Measurements on InSb (F-43m) find a band gap of 0.16 eV. With hybrid DFT (HSE06), we obtain for zinc-blende indium antimonide a calculated band gap of 0.37 eV.
Calculations on Fr₂Se₃ in No. 36 with DFT (r2SCAN) yield an energy of formation of -0.94 eV per atom.
With SOGGA, we obtain for CsOsF₆ (cesium hexafluoroosmate(V)) in No. 166 (under +3.6% shear between [11̄00] and [112̄0]) a net moment of 0.38 μB per atom.
With SevenNet-l3i5+D3(BJ) (machine-learned potential), we obtain for LiSrBi in No. 194 an energy of formation of -0.84 eV per atom.
With AM05, we obtain for Si5C3 in Amm2 (at 16 GPa) a calculated band gap of 0.00 eV.
With vdW-DF-C09, we obtain for Hg2Zn3SSe4 in R3m (+3.6% biaxial strain in the (11-20) plane) an energy relative to the unstrained cell of 17.52 meV/atom and a mean in-plane stress, positive in tension of 3.327 GPa.
Calculations on TaTiWMo in F-43m with PET-OMat-S (machine-learned potential) yield a lowest optical phonon at the zone centre (negative if imaginary) of 136.9 cm⁻¹.
Calculations on GaAlNP in No. 160 with TM yield a calculated band gap of 0.00 eV.
With r2SCAN+D3(BJ), we obtain for K₂ZnO₂ in No. 139 (remark: doubtful: it includes the strain energy of another functional's geometry) an energy of formation of -1.47 eV per atom.
Calculations on Cu₂ZnHfSe₄ in No. 82 with hybrid DFT (HSE06) yield a volume of 23.5 Å³ per atom.
With DFT (r2SCAN), we obtain for AlGaSb2 in R3m (4 + 4 superlattice) a density of 4.844 g/cm³, a mean distance to the nearest neighbour of 2.662 Å, a lattice constant a of 4.354 Å, a lattice constant c of 85.26 Å, a mean distance from Ga to its 4 nearest neighbours of 2.661 Å and a mean distance from Al to its 4 nearest neighbours of 2.670 Å.
With DFT (r2SCAN), we obtain for Hf₂Rh₂AsP in No. 115 a volume of 17.9 Å³ per atom.
With rMS-RPBEl, we obtain for Al₅PSb₄ in No. 160 (remark: doubtful: it includes the strain energy of another functional's geometry) an energy of formation of -0.21 eV per atom.
Calculations on Mg₂Zn₂STe₃ in No. 25 (using the Mg₂Cd₂STe₃ cell parameters) with hybrid DFT (HSE06) (remark: without LO-TO splitting) yield a top optical phonon of 294 cm⁻¹.
With hybrid DFT (HSE06), we obtain for Mg₂SeTe in No. 122 a calculated band gap of 3.21 eV.
Calculations on CaPdNiP₂ in No. 119 with DFT (PBEsol) yield an elastic constant C33 of 232.4 GPa, an elastic constant C44 of 71.28 GPa, a Drude plasma energy (mean over directions) of 4.812 eV, a Drude plasma energy (in the basal plane) of 4.307 eV, a Drude plasma energy (along c) of 5.690 eV and a resistivity times mean free path, ρλ (mean over directions) of 12.26 10⁻¹⁶ Ω m².